How well do first-principles methods describe NaMgF3 (Pnma)?

Shear modulus
- calculated, HSE06+D3: 47.9 GPa
- calculated, HSEsol: 46.8 GPa
- calculated, HSE: 45 GPa
- calculated, r2SCAN+D4: 47.3 GPa
- calculated, optB88-vdW: 43.9 GPa
- calculated, r²SCAN: 47 GPa
- calculated, GGA-PBEsol: 43 GPa
- calculated, PBE0: 45 GPa
- calculated, r2SCAN+rVV10: 47.7 GPa
- calculated, DFT-LDA: 47.2 GPa
- calculated, GGA-PBE: 40.9 GPa
- calculated, revPBE+D3: 42.2 GPa
- calculated, AM05: 41.8 GPa
- calculated, vdW-DF-cx: 42.8 GPa
- expt.: 46.7 GPa (single crystal, Brillouin spectroscopy)

Bulk modulus
- calculated, r2SCAN+D3: 80.8 GPa
- calculated, GGA-PBE: 67.4 GPa
- calculated, r2SCANh: 79 GPa
- calculated, PET-OMAD, Reuss's bound at 300 K, on a structure that the potential relaxed and DFT didn't: 63.6 GPa
- calculated, AM05: 67.8 GPa
- calculated, revTPSS: 69.5 GPa
- calculated, RPBE: 59.5 GPa
- calculated, r²SCAN: 78 GPa
- calculated, PET-MAD-S 1.6 (machine-learned potential): 79.4 GPa
- calculated, HSEsol: 77.5 GPa
- calculated, DFT-LDA: 84.6 GPa
- calculated, GGA-PBEsol: 71.75 GPa
- calculated, r2SCAN+D4: 79.1 GPa
- calculated, HSE: 73.9 GPa
- expt.: 75.7 GPa (orthorhombic perovskite, single crystal, 298 K, adiabatic)
- expt.: 75.6 GPa (single crystal, Brillouin scattering)

Density
- calculated, GGA-PBE: 2.94 g/cm³
- calculated, r²SCAN: 3.12 g/cm³
- calculated, r2SCAN+rVV10: 3.16 g/cm³
- calculated, GGA-PBEsol: 3.079 g/cm³
- calculated, r2SCAN0: 3.18 g/cm³
- expt.: 3.058 g/cm³ (neighborite, X-ray density)
- expt.: 3.06 g/cm³ (neighborite, calculated from X-ray cell)
- expt.: 3.03 g/cm³ (neighborite)

Volume
- calculated, r2SCAN0: 10.89 Å³/atom
- calculated, HSE: 11.32 Å³/atom
- calculated, r²SCAN: 11.11 Å³/atom
- calculated, PBEsol, at 300 K with vibrations, on the crystal relaxed again in that: 11.63 Å³/atom
- calculated, MACE-MPA-0 (machine-learned potential): 11.8 Å³/atom
- calculated, DFT-LDA: 10.59 Å³/atom
- calculated, BEEF-vdW: 12 Å³/atom
- calculated, PBE0: 11.32 Å³/atom
- calculated, PET-OMat-S+D3(BJ) (machine-learned potential): 11.38 Å³/atom
- calculated, GGA-PBE: 11.77 Å³/atom
- calculated, GGA-PBEsol: 11.3 Å³/atom
- calculated, AM05: 11.56 Å³/atom
- calculated, vdW-DF-cx: 11.56 Å³/atom
- calculated, vdW-DF2: 11.75 Å³/atom
- expt.: 11.29 Å³/atom (diffraction)
- expt.: 11.17 Å³/atom (125 K, diffraction)
- expt.: 11.23 Å³/atom (225 K, diffraction)
- expt.: 11.18 Å³/atom (150 K, diffraction)

Formation energy
- calculated, r²SCAN: -3.513 eV/atom
- calculated, HSE06+D3: -3.436 eV/atom
- calculated, HSE: -3.369 eV/atom
- calculated, rVV10: -3.406 eV/atom
- calculated, r2SCAN+rVV10: -3.548 eV/atom
- calculated, PBE0: -3.38 eV/atom
- calculated, BEEF-vdW: -3.377 eV/atom
- calculated, vdW-DF2: -3.58 eV/atom
- calculated, optB88-vdW: -3.479 eV/atom
- calculated, GGA-PBEsol: -3.238 eV/atom
- calculated, rev-vdW-DF2: -3.369 eV/atom
- calculated, GGA-PBE: -3.222 eV/atom
- calculated, SCAN: -3.554 eV/atom
- calculated, DFT-LDA: -3.677 eV/atom
- expt.: -1702 kJ/mol, or -3.527 eV/atom (formation enthalpy, powder, 298 K, precipitation calorimetry)
- expt.: -1716 kJ/mol, or -3.557 eV/atom (formation enthalpy, 298 K)